Computed values

| Crystal | Space group | System | Functional | Result | experiment |
|---|---|---|---|---|---|
| ZrHfNb₂N₄ | P3m1 | - | rVV10 | near-Fermi-level density of states (DOS, window half-width ≈ 0.2 eV) 0.307 states/eV per atom | - |
| MgZrCuAg | F-43m | on the lattice of MgZrAuAg | PBEsol | near-Fermi-level density of states (DOS, window half-width ≈ 0.2 eV) 0.526 states/eV per atom; average Fermi velocity 4.452 10⁵ m/s | - |
| Sc₂InTe | R3m | - | PBEsol | near-Fermi-level density of states (DOS, window half-width ≈ 0.2 eV) 0.789 states/eV per atom; modulus of rigidity (Hill average) 28.97 GPa; Young's modulus (Voigt–Reuss–Hill average) 75.56 GPa; elastic constant C11 88.85 GPa; elastic constant C12 41.55 GPa; elastic constant C13 54.50 GPa | - |
| CaAgZnSi₂ | I4̄m2 | -1.5% biaxial strain in the (001) plane | OFR2 | near-Fermi-level density of states (DOS, window half-width ≈ 0.2 eV) 0.185 states/eV per atom; ΔE vs. the undeformed cell 4.969 meV atom⁻¹; mean in-plane stress σ∥ (positive = tensile) -2.425 GPa | - |
| IrPt₂ | Immm | - | optB86b-vdW | near-Fermi-level density of states (DOS, window half-width ≈ 0.2 eV) 1.706 states/eV per atom; average Fermi velocity 3.604 10⁵ m/s | - |
| Hf₂S₃Te | P3m1 | - | r2SCAN+rVV10 | near-Fermi-level density of states (DOS, window half-width ≈ 0.2 eV) 0.201 states/eV per atom | - |
| Gd₂MnFe₂ | Immm | at 5 GPa | v2-sregTM | near-Fermi-level density of states (DOS, window half-width ≈ 0.2 eV) 1.000 states/eV per atom; spin polarisation of the electronic states near the Fermi level 5.12 %; maximum local spin moment 6.957 μ_B | - |
| MnCu2Al Heusler alloy | Fm-3m | - | AM05 | near-Fermi-level density of states (DOS, window half-width ≈ 0.2 eV) 0.344 states/eV per atom; average Fermi velocity 7.347 10⁵ m/s; spin polarisation of the electronic states near the Fermi level -0.66 %; maximum local spin moment 3.308 μ_B | ordered moment 3.7 μB (for Mn, 77 K, neutron diffraction) |